Relaxed structures from a DFT study of Si on Se's site in MoSe2 (P63/mmc)

They can include metastable forms and reference structures, such as a clean host or a free molecule. Learned potentials proposed many of the starting structures, and made any amorphous part.

A periodic cell (Mo18Se35Si, net moment 2 μB), relaxed in HSE06:
54
Lattice="9.916 0 0 4.958 8.5875 0 0 0 13.0926" pbc="T T T"
Se 1.65 0.957 1.662
Se 4.954 0.958 1.665
Se 8.258 0.957 1.663
Se 3.301 3.82 1.665
Se 6.606 3.82 1.665
Se 9.912 3.822 1.662
Se 4.954 6.683 1.665
Se 8.258 6.683 1.665
Se 11.565 6.684 1.665
Mo 3.296 1.908 3.301
Mo 6.604 1.908 3.302
Mo 9.909 1.909 3.295
Mo 4.95 4.771 3.301
Mo 8.256 4.769 3.301
Mo 11.56 4.77 3.3
Mo 6.601 7.634 3.301
Mo 9.908 7.633 3.301
Mo 13.214 7.634 3.302
Se 1.642 0.962 4.937
Se 4.953 0.957 4.935
Se 8.267 0.962 4.938
Se 3.301 3.82 4.935
Se 6.607 3.82 4.936
Se 9.912 3.813 4.936
Se 4.954 6.682 4.936
Se 8.259 6.682 4.935
Se 11.564 6.682 4.935
Se 3.301 1.916 8.141
Se 6.613 1.9 8.136
Se 11.578 4.747 8.144
Se 13.221 7.632 8.137
Si 9.87 1.859 8.225
Se 8.286 4.747 8.159
Se 4.964 4.766 8.164
Se 9.916 7.624 8.16
Se 6.61 7.656 8.157
Mo 8.25 0.948 9.793
Mo 1.698 0.986 9.808
Mo 4.963 0.961 9.789
Mo 3.304 3.806 9.792
Mo 6.625 3.794 9.782
Mo 9.964 3.835 9.814
Mo 4.954 6.694 9.779
Mo 8.265 6.675 9.79
Mo 11.583 6.669 9.789
Se 6.603 1.912 11.438
Se 9.921 1.904 11.413
Se 4.972 4.774 11.405
Se 8.266 4.767 11.431
Se 6.613 7.63 11.427
Se 9.918 7.625 11.416
Se 13.229 7.615 11.435
Se 3.33 1.915 11.451
Se 11.593 4.777 11.453

A periodic cell (Mo18Se35Si), relaxed in HSE06:
54
Lattice="9.916 0 0 4.958 8.5875 0 0 0 13.0926" pbc="T T T"
Se 1.651 0.955 1.659
Se 4.952 0.958 1.664
Se 8.256 0.955 1.658
Se 3.3 3.82 1.668
Se 6.603 3.821 1.668
Se 9.911 3.824 1.659
Se 4.952 6.679 1.668
Se 8.258 6.683 1.666
Se 11.563 6.682 1.664
Mo 3.295 1.906 3.303
Mo 6.604 1.906 3.301
Mo 9.907 1.908 3.288
Mo 4.948 4.768 3.307
Mo 8.255 4.768 3.302
Mo 11.558 4.769 3.302
Mo 6.6 7.634 3.302
Mo 9.908 7.633 3.3
Mo 13.212 7.634 3.301
Se 1.637 0.962 4.936
Se 4.954 0.957 4.934
Se 8.268 0.962 4.934
Se 3.296 3.816 4.939
Se 6.608 3.815 4.937
Se 9.911 3.809 4.937
Se 4.952 6.684 4.937
Se 8.259 6.682 4.934
Se 11.564 6.682 4.935
Se 3.322 1.904 8.121
Se 6.607 1.899 8.121
Se 8.255 4.781 8.119
Se 11.582 4.778 8.121
Se 6.622 7.613 8.118
Se 13.218 7.624 8.119
Se 4.97 4.771 8.158
Se 9.913 7.623 8.17
Si 9.935 1.915 8.599
Mo 1.794 0.876 9.796
Mo 8.157 0.887 9.791
Mo 4.968 0.984 9.779
Mo 3.302 3.808 9.77
Mo 6.64 3.801 9.773
Mo 9.925 3.97 9.796
Mo 4.966 6.706 9.772
Mo 8.232 6.656 9.785
Mo 11.608 6.663 9.78
Se 9.928 1.909 11.289
Se 3.346 1.921 11.444
Se 6.589 1.914 11.444
Se 4.966 4.769 11.387
Se 8.235 4.786 11.45
Se 11.609 4.789 11.444
Se 9.916 7.623 11.389
Se 13.223 7.6 11.444
Se 6.617 7.59 11.45

A periodic cell (Mo18Se35Si, charge -1, net moment 1 μB), relaxed in DD-RSH-CAM:
54
Lattice="9.916 0 0 4.958 8.5875 0 0 0 13.0926" pbc="T T T"
Se 1.656 0.952 1.658
Se 4.96 0.953 1.661
Se 8.264 0.952 1.658
Se 3.306 3.813 1.662
Se 6.613 3.813 1.661
Se 9.918 3.816 1.657
Se 4.959 6.677 1.662
Se 8.264 6.676 1.661
Se 11.571 6.677 1.66
Mo 3.302 1.9 3.301
Mo 6.611 1.9 3.3
Mo 9.915 1.903 3.294
Mo 4.956 4.764 3.299
Mo 8.263 4.762 3.3
Mo 11.565 4.764 3.301
Mo 6.607 7.63 3.3
Mo 9.915 7.627 3.299
Mo 13.219 7.63 3.3
Se 1.645 0.957 4.944
Se 4.961 0.951 4.937
Se 8.276 0.957 4.945
Se 3.307 3.813 4.937
Se 6.613 3.812 4.936
Se 9.918 3.804 4.944
Se 4.959 6.677 4.936
Se 8.266 6.677 4.935
Se 11.571 6.677 4.937
Se 3.293 1.905 8.144
Se 6.623 1.907 8.142
Se 4.958 4.768 8.143
Se 8.263 4.759 8.148
Se 11.563 4.757 8.146
Se 6.603 7.634 8.147
Se 13.229 7.639 8.143
Se 9.914 7.629 8.16
Si 9.917 1.906 8.262
Mo 1.676 0.94 9.794
Mo 8.255 0.948 9.793
Mo 4.966 0.966 9.786
Mo 3.316 3.82 9.777
Mo 6.607 3.819 9.779
Mo 9.918 3.843 9.795
Mo 4.961 6.672 9.779
Mo 8.258 6.675 9.789
Mo 11.584 6.677 9.786
Se 3.318 1.916 11.423
Se 6.602 1.917 11.427
Se 9.92 1.907 11.402
Se 4.955 4.765 11.419
Se 8.244 4.769 11.426
Se 11.586 4.771 11.424
Se 6.602 7.612 11.426
Se 9.916 7.629 11.411
Se 13.229 7.616 11.427

A periodic cell (Mo18Se35Si, charge -2), relaxed in DD-RSH-CAM:
54
Lattice="9.916 0 0 4.958 8.5875 0 0 0 13.0926" pbc="T T T"
Se 3.304 3.812 1.65
Se 6.617 3.809 1.648
Se 9.919 3.81 1.65
Se 4.959 6.683 1.649
Se 11.573 6.676 1.649
Se 1.649 0.956 1.651
Se 4.961 0.953 1.651
Se 8.27 0.956 1.653
Se 8.261 6.674 1.653
Mo 3.302 1.899 3.291
Mo 6.611 1.899 3.291
Mo 9.915 1.905 3.299
Mo 4.959 4.768 3.278
Mo 8.265 4.758 3.29
Mo 11.564 4.763 3.291
Mo 6.606 7.634 3.29
Mo 9.916 7.626 3.288
Mo 13.219 7.631 3.289
Se 4.961 0.945 4.931
Se 3.314 3.816 4.924
Se 6.608 3.814 4.926
Se 9.919 3.801 4.949
Se 4.958 6.673 4.927
Se 8.268 6.677 4.926
Se 11.569 6.678 4.93
Se 1.645 0.96 4.953
Se 8.274 0.957 4.955
Si 9.913 1.903 8.119
Se 3.276 1.906 8.16
Se 6.642 1.908 8.155
Se 8.274 4.745 8.169
Se 11.555 4.742 8.162
Se 4.956 4.767 8.157
Se 9.916 7.63 8.17
Se 6.594 7.651 8.168
Se 13.237 7.652 8.159
Mo 1.641 0.963 9.808
Mo 4.967 0.963 9.796
Mo 8.288 0.966 9.805
Mo 3.317 3.82 9.792
Mo 6.605 3.819 9.793
Mo 9.92 3.802 9.81
Mo 4.96 6.669 9.795
Mo 8.263 6.679 9.8
Mo 11.58 6.678 9.798
Se 3.312 1.911 11.429
Se 6.61 1.914 11.432
Se 9.918 1.907 11.441
Se 4.955 4.764 11.435
Se 8.25 4.763 11.431
Se 11.58 4.767 11.431
Se 6.6 7.622 11.431
Se 9.919 7.631 11.423
Se 13.228 7.624 11.434

A periodic cell (Mo18Se35Si, charge +2), relaxed in DD-RSH-CAM with forces of up to 0.16 eV/Å left:
54
Lattice="9.916 0 0 4.958 8.5875 0 0 0 13.0926" pbc="T T T"
Se 1.649 0.954 1.607
Se 4.958 0.953 1.612
Se 8.262 0.955 1.612
Se 3.305 3.819 1.613
Se 6.608 3.818 1.617
Se 9.913 3.815 1.613
Se 4.955 6.682 1.614
Se 8.261 6.678 1.615
Se 11.566 6.681 1.614
Mo 3.295 1.906 3.236
Mo 6.601 1.906 3.24
Mo 9.909 1.905 3.233
Mo 4.949 4.771 3.241
Mo 8.253 4.769 3.24
Mo 11.558 4.769 3.237
Mo 6.599 7.634 3.239
Mo 9.908 7.631 3.239
Mo 13.212 7.633 3.24
Se 1.644 0.962 4.877
Se 4.948 0.961 4.875
Se 8.262 0.963 4.88
Se 3.298 3.822 4.875
Se 6.602 3.823 4.879
Se 9.911 3.817 4.88
Se 4.952 6.686 4.877
Se 8.255 6.687 4.876
Se 11.562 6.682 4.877
Se 3.324 1.903 8.178
Se 6.605 1.89 8.175
Se 4.968 4.769 8.231
Se 8.262 4.779 8.17
Se 11.594 4.774 8.175
Se 6.62 7.63 8.174
Se 9.921 7.622 8.227
Se 13.217 7.622 8.178
Si 9.917 1.894 8.685
Mo 4.966 0.989 9.839
Mo 3.296 3.799 9.84
Mo 6.651 3.795 9.834
Mo 4.966 6.723 9.839
Mo 8.231 6.658 9.839
Mo 11.613 6.656 9.841
Mo 1.809 0.874 9.865
Mo 8.13 0.873 9.861
Mo 9.929 3.983 9.85
Se 9.915 1.91 11.295
Se 4.968 4.771 11.428
Se 9.916 7.627 11.434
Se 3.348 1.927 11.505
Se 6.578 1.919 11.504
Se 8.242 4.794 11.496
Se 11.606 4.785 11.501
Se 6.626 7.591 11.505
Se 13.212 7.591 11.503

A periodic cell (Mo18Se35Si, net moment 2 μB), relaxed in DD-RSH-CAM with forces of up to 0.18 eV/Å left:
54
Lattice="9.916 0 0 4.958 8.5875 0 0 0 13.0926" pbc="T T T"
Se 1.649 0.957 1.664
Se 4.954 0.958 1.668
Se 8.258 0.958 1.666
Se 3.302 3.82 1.668
Se 6.606 3.819 1.668
Se 9.912 3.821 1.664
Se 4.954 6.684 1.667
Se 8.257 6.682 1.667
Se 11.565 6.683 1.668
Mo 3.296 1.907 3.305
Mo 6.603 1.907 3.307
Mo 9.909 1.908 3.299
Mo 4.95 4.771 3.305
Mo 8.256 4.768 3.305
Mo 11.559 4.769 3.304
Mo 6.601 7.635 3.306
Mo 9.907 7.633 3.304
Mo 13.214 7.635 3.307
Se 1.641 0.963 4.944
Se 4.953 0.957 4.939
Se 8.269 0.963 4.945
Se 3.301 3.82 4.938
Se 6.607 3.82 4.94
Se 9.912 3.811 4.944
Se 4.954 6.683 4.941
Se 8.259 6.682 4.94
Se 11.564 6.683 4.939
Se 3.3 1.914 8.138
Se 6.618 1.899 8.132
Se 11.577 4.748 8.141
Se 13.222 7.636 8.133
Si 9.879 1.868 8.204
Se 8.286 4.747 8.158
Se 4.961 4.764 8.164
Se 9.917 7.625 8.16
Se 6.609 7.656 8.155
Mo 8.255 0.948 9.786
Mo 1.691 0.985 9.8
Mo 4.965 0.965 9.786
Mo 3.298 3.802 9.791
Mo 6.627 3.793 9.779
Mo 9.963 3.831 9.805
Mo 4.954 6.696 9.776
Mo 8.264 6.674 9.787
Mo 11.586 6.669 9.785
Se 3.327 1.91 11.447
Se 6.607 1.909 11.435
Se 9.92 1.905 11.411
Se 4.97 4.772 11.402
Se 8.268 4.766 11.426
Se 11.59 4.778 11.449
Se 6.614 7.631 11.423
Se 9.919 7.625 11.412
Se 13.228 7.619 11.432

A periodic cell (Mo18Se35Si), relaxed in DD-RSH-CAM:
54
Lattice="9.916 0 0 4.958 8.5875 0 0 0 13.0926" pbc="T T T"
Se 1.652 0.955 1.661
Se 4.952 0.958 1.666
Se 8.256 0.955 1.66
Se 3.3 3.82 1.671
Se 6.603 3.821 1.67
Se 9.911 3.824 1.661
Se 4.952 6.679 1.67
Se 8.258 6.683 1.668
Se 11.563 6.682 1.667
Mo 3.295 1.906 3.306
Mo 6.604 1.905 3.304
Mo 9.907 1.908 3.29
Mo 4.947 4.768 3.311
Mo 8.255 4.768 3.305
Mo 11.558 4.769 3.305
Mo 6.6 7.634 3.305
Mo 9.908 7.633 3.304
Mo 13.212 7.634 3.304
Se 1.637 0.963 4.94
Se 4.954 0.957 4.938
Se 8.27 0.963 4.938
Se 3.296 3.816 4.942
Se 6.609 3.815 4.941
Se 9.911 3.808 4.941
Se 4.952 6.684 4.941
Se 8.259 6.682 4.937
Se 11.564 6.682 4.938
Se 3.321 1.903 8.118
Se 6.607 1.899 8.118
Se 8.255 4.781 8.116
Se 11.581 4.778 8.118
Se 6.622 7.613 8.115
Se 13.218 7.625 8.116
Se 4.97 4.772 8.154
Se 9.912 7.623 8.167
Si 9.934 1.914 8.583
Mo 1.79 0.877 9.793
Mo 8.161 0.889 9.789
Mo 4.968 0.985 9.776
Mo 3.303 3.808 9.767
Mo 6.64 3.802 9.77
Mo 9.924 3.967 9.793
Mo 4.966 6.706 9.769
Mo 8.233 6.656 9.783
Mo 11.608 6.663 9.777
Se 9.928 1.909 11.29
Se 3.346 1.921 11.441
Se 6.589 1.914 11.442
Se 4.966 4.768 11.386
Se 8.235 4.786 11.448
Se 11.609 4.788 11.442
Se 6.616 7.59 11.448
Se 9.916 7.623 11.387
Se 13.223 7.6 11.442
